First-principles data

Within PBE, Mg2PtAgIn2 in F222 is found to have a formation enthalpy of -0.32 eV atom⁻¹.
Ba3Lu4O9 in R32 was studied in HSE06, where its calculated E_g equals 4.70 eV. Experimentally, Ba3Lu4O9 (R3) has a band gap of 5.64 eV (powder, diffuse reflectance).
Within PBE, MgGe2F6 in C2/c is found to have a formation enthalpy of -2.58 eV atom⁻¹.
MoNCl3 in I4/m was studied in PBE, where its formation enthalpy equals -0.73 eV atom⁻¹.
Within LDA, KNi3P2 in P-3m1 is found to have a formation enthalpy of -0.54 eV atom⁻¹.
Within r²SCAN, BaPb3 in Pm-3m is found to have a net spin moment of 0.00 μB/atom.
Li12Zn5Al3 in R3m was studied in PBE, where its volume equals 15.6 A^3/atom.
BaIn2Sb2 in P63/mmc was studied in r2SCAN+rVV10, where its incompressibility equals 40 GPa.